According to r2SCANh, CuCrS2 (space group R3m) has a band gap calculated with the r2SCANh hybrid functional of 1.43 eV and a difference between the direct and fundamental band gaps (r2SCANh) of 0.59 eV. Experimentally, CuCrS2 (R3m) has a band gap of 0.83 eV (nanostructure, UV-vis-NIR absorption).
At the r2SCAN level, LiMgSCl (space group P4/nmm) shows an E_f of -1.86 eV atom⁻¹.
According to r2SCAN, CeNbO4 (space group C2/c) has a theoretical density of 6.03 g/cc, an energy relative to the most stable decomposition products of -74 meV per atom and a cohesion energy of 7.01 eV atom⁻¹.
At the r2SCAN+rVV10 level, ThPd2H (space group I4/mmm) shows a theoretical density of 11.73 g/cc, an energy relative to the most stable decomposition products of 106 meV per atom, a cohesion energy of 5.11 eV atom⁻¹ and a D(EF) of 0.46 per eV per atom.
According to r2SCAN, Pt5InP (space group P4/mmm) has an energy relative to the most stable decomposition products of -26 meV per atom and a D(EF) of 0.18 per eV per atom.
At the linear response in PBEsol level, Hf3PdH2 (space group Pmmm) shows a dimensionless e-ph coupling constant of 0.74.
At the r2SCAN level, MoCrP2 (space group P-6m2) shows a highest zone-centre vibrational wavenumber excluding the longitudinal-optical (LO) shift of 379 cm-1, a lowest optical phonon frequency of 212 cm-1 and a phonon ω_rms of 271 cm-1.
According to r2SCAN+rVV10, LiAu2I3 (space group C2221) has a magnetic moment of 0.00 μB/atom.
According to r2SCAN+rVV10, Rb4Hf3Se14 (space group C2/c) has a volume of 30.3 Å³/atom.
At the r2SCAN level, BaTeO3 (space group R3m) shows a calculated minimum direct energy gap of 2.37 eV. As measured, BaTeO3 (P21/m) has a smallest direct gap of 3.8 eV (powder, diffuse reflectance).
According to PBEsol, Rh2IrPt4Cu2 (space group Immm) has a theoretical density of 17.38 g/cc and a D(EF) of 1.22 per eV per atom.
At the HSE06 level, Rb2O (space group Pnma) shows a calculated energy gap of 3.39 eV.
According to r2SCAN+rVV10, Pb4Te3S (space group Pm-3m) has an E_f of -0.47 eV atom⁻¹.
According to r2SCAN, PtP2O7 (space group P21/c) has a lattice contribution to the thermal conductivity at room temperature, maximized over direction (Boltzmann equation, r2SCAN functional) of 10.11 W/(m·K), a r2SCAN BTE mean free path Λ50 at 50% thermal conductivity accumulation at room temperature of 95.2 nm, an isotope-pure κph at room temperature, averaged over directions (BTE, r2SCAN) of 7.81 W/(m·K) and a four-phonon contribution to the total scattering rate of heat-carrying phonons at room temperature (BTE, r2SCAN) of 17 %.
According to r2SCAN, Li2HF (space group Pmc21) has a calculated energy gap of 5.12 eV.
At the r2SCAN+rVV10 level, Hg5Sn2F12 (space group P-1) shows a theoretical density of 7.72 g/cc, an energy relative to the most stable decomposition products of 10 meV per atom and a cohesion energy of 3.16 eV atom⁻¹.